Calculated properties

Na2Zn4W4SiO16F6 (C2/m) by r2SCANh => volume 11.6 Å³ per atom
LiAg₂Ge (Fm-3m) by PBEsol => volume 15.6 Å³ per atom [experimental value: volume 15.82 Å³/atom (diffraction)]
Sc₇As₄Te₃ (R-3m) by PBEsol => volume 21.7 Å³ per atom
Pb3NiNb3SbO13 (Cc) by r2SCAN => volume 14.1 Å³ per atom
LaAgRu4O12 (C2/m) by r2SCAN => volume 13.0 Å³ per atom
Nb₃Si₂ (P4/mbm) by r2SCAN => volume 15.9 Å³ per atom
YCu₃Ga₂ (P6/mmm) by r2SCAN => volume 15.6 Å³ per atom
Tl₂MgNiAl₁₀F₃₆ (P3m1) by r2SCAN => volume 14.0 Å³ per atom
Li₂AgSb (F-43m) by r2SCAN+rVV10 => volume 17.8 Å³ per atom [experimental value: volume 17.83 Å³/atom (diffraction)]
La3Y5Pd4 (P4/mmm) by r2SCAN => volume 26.1 Å³ per atom
Be₂SiC₂ (P4₂/nmc) by r2SCAN => volume 8.2 Å³ per atom
TlCu2Se2 (I4/mmm) by r2SCAN => volume 21.3 Å³ per atom
CsAgSiTe₃ (P222₁) by r2SCAN => volume 35.1 Å³ per atom
MoO(SO₄) (P-1) by r2SCAN+U => volume 12.6 Å³ per atom
MgCoB₄ (Cmmm) by r2SCAN => volume 8.4 Å³ per atom
CaDy₃WMn₃B₁₆ (Pm) by r2SCAN => volume 9.8 Å³ per atom
Be5Si2N6 (C2/c) by HSE06 => volume 7.7 Å³ per atom
ScRh₃Ga₂ (Cmmm) by r2SCAN => volume 14.4 Å³ per atom
Cs₅SnP₃ (P2₁/c) by r2SCAN => volume 38.1 Å³ per atom
K3BSe3 (P63/m) by HSE06 => volume 34.1 Å³ per atom
ordered AlSb₀.₅As₀.₅ (I-42d) by HSE06 => volume 25.9 Å³ per atom
In₃S₂ (C2/m) by r2SCAN => volume 28.5 Å³ per atom
Hf₂N₂Te (P-3m1) by r2SCAN => volume 16.4 Å³ per atom
Li6La5Se8 (R-3m) by r2SCAN+rVV10 => volume 23.3 Å³ per atom
PoO₂ (Pbca) by HSE06+D3 => volume 14.2 Å³ per atom [experimental value: PoO2 (Fm-3m): volume 14.93 Å³/atom (diffraction)]
Ge2Te3 (P63/mcm), no spin by r2SCAN+rVV10 => volume 33.9 Å³ per atom
LaTbSbS (R3m) by rev-vdW-DF2 => volume 27.2 Å³ per atom
SiO₂ (Fdd2) by r2SCAN => volume 13.1 Å³ per atom [experimental value: SiO2 (P3221): volume 12.58 Å³/atom (298 K, diffraction)]
Cu₂SiO₄ (I4₁/amd) by r2SCAN+U => volume 10.2 Å³ per atom
YTa3O6 (C2/m) by r2SCAN => volume 12.9 Å³ per atom
TiTa₂O₆ (P4₂/mnm) by r2SCAN => volume 11.6 Å³ per atom
Hf₅Si₃ (I4/mcm) by r2SCAN => volume 18.2 Å³ per atom